Simulation summary

At the r2SCAN level, Ge2V2Te5 [P-3m1] shows a net spin moment of 0.5 μB per atom. At the PBEsol level, barium strontium manganese oxide (BaSrMn2O6) [P6_3/mmc] (+2% biaxial strain parallel to (0001)) (remark: not the ground state) shows a net spin moment of 0.6 μB per atom. According to PBE, V2SeS [P-6m2] (remark: not the ground state) has a net spin moment of 1.0 μB per atom. At the PBEsol level, monoclinic Cr3Se4 (uniaxially strained by +2% along [010]) shows a net spin moment of 1.4 μB per atom. According to WC, Fe7Co5Ni2 [P2/m] has a net spin moment of 2.0 μB per atom. At the r2SCAN level, AlMoRhCo intermetallic [Pmmm] (under 7.5 GPa pressure) shows a net spin moment of 0.6 μB per atom. At the r2SCAN level, CoGa intermetallic [Pm-3m] (in the RuGa lattice) shows a net spin moment of 0.4 μB per atom. According to LDA, MnPtSb [P4/nmm] has a net spin moment of 1.2 μB per atom. As measured, MnPtSb (F-43m) has a net moment of 1.37 μB/atom (at 2 K, by SQUID magnetometry, on a single crystal). According to revPBE+SOC, Heusler MnRh2Sn has a net spin moment of 1.2 μB per atom. When it is measured, the saturation moment per atom is 0.775 μB (L2_1). According to PBE, Co5Pt2Cu intermetallic [P3m1] has a net spin moment of 1.1 μB per atom. At the PBEsol level, CoCu3 intermetallic [Cmmm] shows a net spin moment of 0.4 μB per atom. According to PBEsol, RuIrNi [P3m1] (remark: doubtful) has a net spin moment of 0.0 μB per atom. According to LDA (VWN), NbMoCo6 intermetallic [P-6m2] has a net spin moment of 0.0 μB per atom. At the LDA level, barium iron niobium oxide (Ba2FeNbO6) [P4/mmm] (+3% biaxial strain parallel to (001)) (remark: not the ground state) shows a net spin moment of 0.4 μB per atom. At the r2SCAN level, NaMnWO4 [P4122] shows a net spin moment of 0.6 μB per atom. According to PBE, RhCo2 intermetallic [C2/m] has a net spin moment of 1.4 μB per atom. According to PBE, CuIr3Ni2 intermetallic [P3m1] has a net spin moment of 0.3 μB per atom. According to PBE+rVV10L, VZr intermetallic [Pm-3m] (uniaxial [001] strain of +2.4%, laterally clamped) has a net spin moment of 0.0 μB per atom. At the mBJ level, layered Li2MnO3 [C2/m] shows a net spin moment of 0.0 μB per atom. At the rVV10 level, Li4Fe4As3Bi [P4mm] (spins ferromagnetic) shows a net spin moment of 0.1 μB per atom. According to r2SCAN, MnFeCo intermetallic [I4mm] (under +3.38% shear between [100] and [001]) has a net spin moment of 2.5 μB per atom. According to PBEsol, Nd2CuO4 [I4/mmm] (+1.5% biaxial strain in the (001) plane) has a net spin moment of 0.8 μB per atom. At the PBE level, tungsten vanadium sulfide (WVS4) [R3m] (in the WMoS4 lattice) shows a net spin moment of 0.1 μB per atom. At the PBE+U level, RbSbCrO4 [R-3] shows a net spin moment of 0.4 μB per atom. According to PBE, Fe2PtPdNi8 intermetallic [P2/m] ((001) plane strained biaxially by +3%, remaining dimensions unchanged) has a net spin moment of 1.0 μB per atom. At the rev-vdW-DF2 level, Fe9PtPd2 [P4/mmm] (+1% biaxial strain in the (001) plane) shows a net spin moment of 2.1 μB per atom. According to r2SCAN, Fe3GeO5 [Pmn2_1] has a net spin moment of 0.0 μB per atom. According to LDA, PdFe2Co [P-6m2] has a net spin moment of 1.8 μB per atom. At the PBE level, Ta10NiGa7 [P-31m] shows a net spin moment of 0.0 μB per atom. At the PBE+U level, manganese cobalt oxide (MnCo3O6) [Cmmm] shows a net spin moment of 0.0 μB per atom. According to r2SCAN, cubic perovskite BaRuO3 [Pm-3m] (at 4 GPa) (remark: doubtful) has a net spin moment of 0.4 μB per atom. As measured, BaRuO3 (3C cubic perovskite, Pm-3m) at ambient pressure has a saturation moment per atom of 0.16 μB. At the PBE level, TmSb [F-43m] shows a net spin moment of 1.0 μB per atom.